BeZnS2 in Pmn21 by SevenNet-l3i5 (machine-learned potential) → shear modulus (VRH average) 39.21 GPa, VRH-averaged elastic modulus E 101.0 GPa, Poisson's ratio (Voigt–Reuss–Hill average) 0.288, polycrystalline longitudinal sound velocity 6.263 km s⁻¹, transverse sound velocity v_t of the polycrystalline aggregate 3.418 km s⁻¹, elastic Debye temperature θ_D 440.2 K
La₆Al₂O (lanthanum aluminum oxide) in Fm3̄m, +0.75% uniaxial strain along [110] by DFT (PBEsol) (remark: without LO-TO splitting) → top zone-centre optical mode 281 cm⁻¹
ZnMoN₂ (zinc molybdenum nitride) in P6₃/mmc by PET-MAD-S 1.6 (machine-learned potential) → frequency of the lowest Γ-point optical mode (negative values denote imaginary frequencies) 74.63 cm⁻¹, directionally averaged lattice thermal conductivity κ_L at 300 K 20.81 W/m-K, κ_ph(300 K) perpendicular to the c axis 27.53 W/m-K, κ_L,c(300 K) 7.356 W/m-K, mean phonon thermal conductivity κ_ph at 300 K, excluding phonon-isotope scattering 24.51 W/m-K
intermetallic Cr₅Ru₃ in P4/mmm by MACE-MPA-0 (machine-learned potential) → mean atomic volume 12.7 A^3/atom
Cs₂CoS₂F in P3̄m1, +2.25% uniaxial strain along [0001], other dimensions held by WC → calculated VBM–CBM gap 0.80 eV
intermetallic InSn in P4/mmm, at 4 GPa by optB88-vdW → frequency of the lowest Γ-point optical mode (negative values denote imaginary frequencies) 25.14 cm⁻¹
NaBaAgSnSe₄ in I4̄ by DFT (r2SCAN) → formation enthalpy -1.10 eV per atom
MgScIrSi (magnesium scandium iridium silicide) in F4̄3m by rSCAN → calculated VBM–CBM gap 1.01 eV
CsGaPH in P3m1 by DFT (PBEsol) (remark: without LO-TO splitting) → top zone-centre optical mode 1634 cm⁻¹
intermetallic LiBa₂AgBi₂ in P6̄m2 by revM06 → calculated VBM–CBM gap 1.67 eV
AgPSe in Pnma by SOGGA → formation enthalpy -0.01 eV per atom
CaGe₂Zn₂ in I4/mmm by DFT-LDA → formation enthalpy -0.37 eV per atom
TaWSi₂C₄ in P3m1 by DFT-LDA (remark: doubtful: it includes the strain energy of another functional's geometry) → formation enthalpy 0.10 eV per atom
Ta₂NbC₂Si in I4mm by HISS → calculated VBM–CBM gap 0.00 eV
Ir2Ni2GeSi in P4mm by MACE-MPA-0 (machine-learned potential) → elastic stiffness coefficient c44 32.57 GPa, Poisson's ratio (Voigt–Reuss–Hill average) 0.395, polycrystalline longitudinal sound velocity 4.716 km s⁻¹, transverse sound velocity v_t of the polycrystalline aggregate 1.965 km s⁻¹, elastic Debye temperature θ_D 282.8 K
tetragonal Pt₂Si by PET-OMAD-S (machine-learned potential) → frequency of the lowest Γ-point optical mode (negative values denote imaginary frequencies) 69.22 cm⁻¹
YIn₂AlN₄ (yttrium indium aluminum nitride) in I4̄ by hybrid DFT (HSE06) → calculated lowest direct bandgap 2.634 eV
CaInSI in R3m by rVV10 → largest normal-mode wavenumber at the simulation cell's Brillouin-zone center 230.3 cm⁻¹
NaSbTi₂O₆ in C2/m by hybrid DFT (HSE06) → mean Sb-site bond distance (CN = 6) 2.273 Å
4H-SnS2 in P63mc by r2SCAN+D3(BJ) → frequency of the lowest Γ-point optical mode (negative values denote imaginary frequencies) 26.33 cm⁻¹, directionally averaged lattice thermal conductivity κ_L at 300 K 11.05 W/m-K, κ_ph(300 K) perpendicular to the c axis 15.64 W/m-K, κ_L,c(300 K) 1.875 W/m-K, mean phonon thermal conductivity κ_ph at 300 K, excluding phonon-isotope scattering 11.31 W/m-K; vs measured: SnS2 (P-3m1): thermal conductivity 3.45 W/(m K) (nanostructure, 16 nm, in the basal plane, 295 K, microfabricated thermoelectric measurement platform)
rocksalt InAs, +1% biaxial strain in the (001) plane by DFT (r2SCAN) → near-Fermi-level density of states (DOS, window half-width ≈ 0.2 eV) 0.556 states/eV per atom, mean Fermi velocity ⟨v_F⟩ 7.829 10⁵ m/s, E(ε) − E(0) 2.471 meV per atom, average in-plane stress (σ_xx + σ_yy)/2 (tensile > 0) 1.649 GPa
intermetallic Ca₂InNi₂ in Immm by BEEF-vdW → frequency of the lowest Γ-point optical mode (negative values denote imaginary frequencies) 93.98 cm⁻¹
fcc Cu by PET-OMAD-S (machine-learned potential) → polycrystalline longitudinal sound velocity 4.869 km s⁻¹, transverse sound velocity v_t of the polycrystalline aggregate 2.354 km s⁻¹, elastic Debye temperature θ_D 350.8 K; vs measured: longitudinal speed of sound 4.76 km/s (polycrystal, 295 K), transverse speed of sound 2.26 km/s (293 K, isotropic solid), Debye temperature 345 K (approximate)
Sc₂S₂Se in Immm, +1% uniaxial strain along [001] by DFT-LDA → mean atomic volume 21.5 A^3/atom